First-principles data

- BaSrGeO₄ (space group P2₁/m, monoclinic), neutral Oᵢ, 28-atom supercell, elemental reference states: HSE06 ΔEf 0.9 eV
- CrOCl (space group Pmmn), sheet, 2 layers: r²SCAN electron affinity 4.9 eV
- ordered Sn₀.₅Ge₀.₅ (space group Cm, monoclinic), As_{Ge} (next to 2 Ge and 2 Sn), 1 in every 18 substituted: r²SCAN unit cell dimension a 14.34 Å, b lattice parameter 4.367 Å, unit-cell edge length c 6.119 Å, doped-site bond distance d_avg, averaged over the 4 nearest neighbours 2.653 Å, relative change in volume per atom 0.543 %
- Nb₂VMo₅ (space group I4/mmm, tetragonal): HSE06 D(E) averaged from about 0.4 eV below to about 0.4 eV above EF 0.467 states/eV per atom
- Ni₂InBi (space group P-6m2, hexagonal), Sb_{Bi} (site 1 of 2), 1 in every 9 substituted: SCAN+rVV10 (remark: doubtful: it includes the strain energy of another functional's geometry) ΔE_sub -0.8 eV
- MgZrN₂ (space group Pnma, orthorhombic), Cu_{Mg}, 1 in every 8 substituted: r2SCAN+rVV10 total magnetization of the cell 1 μB, maximum site-projected spin moment 0.487 μB
- Ca₃Mg₂Ag (space group P4/mmm, tetragonal), (110) surface plane, 5.2 Å thick film: HSE06 (remark: doubtful: it includes the strain energy of another functional's geometry) surface energy γ 0.5 J/m²
- zinc oxide (space group I4cm, tetragonal): r2SCAN+rVV10 (remark: doubtful: it includes the strain energy of another functional's geometry) formation energy -1.6 eV atom⁻¹ [experiment: ZnO (P63mc): formation enthalpy = -85 kcal/mol (298 K)]
- V₃N₂ (space group R-3c, rhombohedral), (0001) surface plane, 4.7 Å thick film: LDA (remark: doubtful: it includes the strain energy of another functional's geometry) surface energy γ 3.1 J/m²
- MoFePtNi (space group I-4m2), (100) surface, 5.4 Å film: r²SCAN magnetic moment 0.8 Bohr magnetons per atom
- Cs₄RhO₄ (space group C2/m, monoclinic): HSE06 maximum site-projected spin moment 1.709 μB, median optical transition energy 7.964 eV
- Cd₃Hg₂S₄Se (space group I-4m2, tetragonal), (100) surface plane, 8.3 Å thick film: r2SCAN+D3(BJ) (remark: doubtful: it includes the strain energy of another functional's geometry) surface energy γ 0.5 J/m²
- Hf₂ZrTiO₈ (space group P-42m, tetragonal), vanadium substitutional on Ti, 1 in every 4 substituted: HSE06 unit cell dimension a 5.053 Å, unit-cell edge length c 5.039 Å, doped-site bond distance d_avg, averaged over the 4 nearest neighbours 1.820 Å, relative change in volume per atom -0.095 %
- Ti₂Co₂NiSi₄ (space group P-3m1, trigonal), (11-20) surface plane, 3.8 Å thick film: HSE06 D(E) averaged from about 0.2 eV below to about 0.2 eV above EF 0.377 states/eV per atom
- LaPdAuAg (space group R3m, rhombohedral), (11-20) surface plane, 9.2 Å thick film: r²SCAN D(E) averaged from about 0.2 eV below to about 0.2 eV above EF 0.484 states/eV per atom
- AuIn₂ (space group I4/mcm, tetragonal): HSE06 volume 22 Å^3/atom [experiment: AuIn2 (Fm-3m): volume = 22.91 Å³/atom (diffraction)]
- Sc₄AuGa₃ (space group P4/mmm, tetragonal), (110) surface plane, 9.4 Å thick film: r2SCAN+D3(BJ)-ATM (remark: doubtful: it includes the strain energy of another functional's geometry) surface energy γ 1.4 J/m²
- ZrMoN (space group P4/nmm, tetragonal), (100) surface plane, 4.8 Å thick film: GGA-PBEsol D(E) averaged from about 0.2 eV below to about 0.2 eV above EF 0.979 states/eV per atom
- In₂GaAl₂As₅ (space group C2, monoclinic), (100) surface plane, 18.5 Å thick film: LDA ionization potential 4.8 eV
- Sc₄SnS₃ (space group Cmmm, orthorhombic): HISS D(E) averaged from about 0.4 eV below to about 0.4 eV above EF 0.322 states/eV per atom
- Ta2MoS5Se (space group Cm): LDA D(E) averaged from about 0.4 eV below to about 0.4 eV above EF 0.587 states/eV per atom
- Cu₆SnO₈ (space group Fm-3m, cubic), neutral Snᵢ, 30-atom simulation cell: r²SCAN D(E) averaged from about 0.4 eV below to about 0.4 eV above EF 0.473 states/eV per atom
- Rh₄NiPdZn₆ (space group I4/mmm, tetragonal): MACE-MPA-0 (machine-learned potential) B0 150 GPa
- SrVZnF6 (space group P312), neutral Cu interstitial, 27-atom cell: BLYP computed electronic gap between occupied and empty levels 0.000 eV